Calculated properties

r2SCAN run on GeBi2Te4 (space group #119) (remark: doubtful: it includes the strain energy of another functional's geometry) finished: ΔE_f = -0.06 eV per atom; vs experimental value: GeBi2Te4 (R-3m): formation enthalpy = -114 kJ/mol
rev-vdW-DF2 run on FeRuBi2O6 (space group #25), (100) biaxial strain, ε = +1% (remark: doubtful) finished: V/N = 13.5 Å³ per atom
PBEsol run on Mg4Se3Te (space group P3m1), +0.8% uniaxial strain along [1-100] finished: average Poisson strain = -0.291 %
LDA run on Cs2AgSbBr6 double perovskite (space group Fm-3m), -2% biaxial strain in the (001) plane finished: energy difference ΔE with respect to the unstrained lattice = 6.541 meV atom⁻¹, average in-plane normal stress (+ tensile, − compressive) = -1.706 GPa
PBE run on α-cesium lead tribromide finished: V/N = 43.1 Å³ per atom; vs experimental value: volume = 40.45 Å³/atom (diffraction)
r2SCAN run on VZn3 (space group Pm-3m) finished: V/N = 13.6 Å³ per atom; vs experimental value: volume = 14.24 Å³/atom (diffraction)
rigid-ion Morse (force field) run on cubic SrTiO3 (space group Pm-3m), +2% biaxial strain in the (111) plane finished: V/N = 12.4 Å³ per atom; vs experimental value: unstrained SrTiO3 (Pm-3m): volume = 11.85 Å³/atom (diffraction)
PBE run on C14 Fe2Zr, at 4.5 GPa finished: cell parameter a = 4.930 Å, cell parameter along the c axis = 8.022 Å, density ρ = 7.984 g/cm^3, mean NN distance = 2.593 Å, average distance from the Fe site to its first coordination shell = 2.645 Å; vs experimental value: Fe2Zr (Fd-3m) at ambient pressure: density = 7.69 g/cm³
PET-OMAD-S+D3(BJ) (machine-learned potential) run on HfTiZr2O8 (space group I-42m) finished: V/N = 10.6 Å³ per atom
revPBE+D3 run on In6PAs5 (space group #156) (remark: doubtful: it includes the strain energy of another functional's geometry) finished: ΔE_f = -0.27 eV per atom
MACE-MPA-0 (machine-learned potential) run on NbTa3N4O4 (space group #8) (remark: without LO-TO splitting) finished: highest Γ-point phonon frequency = 924 cm⁻¹
MACE-MPA-0 (machine-learned potential) run on SnGe2SiO8 (space group P3) (remark: without LO-TO splitting) finished: highest Γ-point phonon frequency = 1064 cm⁻¹